Simulation summary

PBEsol predicts that IrNiGe (space group P4/nmm) (at the lattice parameters of RuIrGe) has a mean nearest-neighbour distance of 2.458 Å and a Ni-site bond length averaged over the 12 nearest neighbours of 2.654 Å.
optB88-vdW predicts that CrVW2N4 (space group Pmm2) (-1% strain applied along the [100] axis) has a DOS within ~0.4 eV of E_F of 0.545 states/eV per atom.
r²SCAN gives Ti2V2O7 (space group Ima2) a largest local magnetic moment (spin contribution) of 1.870 μ_B.
PBEsol predicts that ordered Sn0.5Si0.5O2 (space group Cmmm) (under +5.4% shear between [100] and [001]) has an elastic strain energy of 18.45 meV/atom and a shear stress σ_s of 10.98 GPa.
WC gives CoIrMn2 (space group C2/m) (at a pressure of 7.5 GPa) (remark: not the ground state) a magnetic moment per atom of 0.00 μB/atom.
LDA predicts that Na3PS4 (space group P-421c) (at a pressure of 6 GPa) has a cell volume per atom of 17.1 Å³ per atom. As measured, Na3PS4 (P-421c) at ambient pressure has a volume of 21.44 Å³/atom (300 K, diffraction).
PBE gives ordered InSe0.5S0.5 (space group Pmn21) (at a pressure of 2 GPa) a m_h* (harmonic average over directions) of 0.331 mₑ.
PBEsol predicts that Zn4MnS5 (space group P3m1) (-0.8% (11-20) biaxial strain) has a m_h* (harmonic average over directions) of 0.678 mₑ and a largest local magnetic moment (spin contribution) of 4.454 μ_B.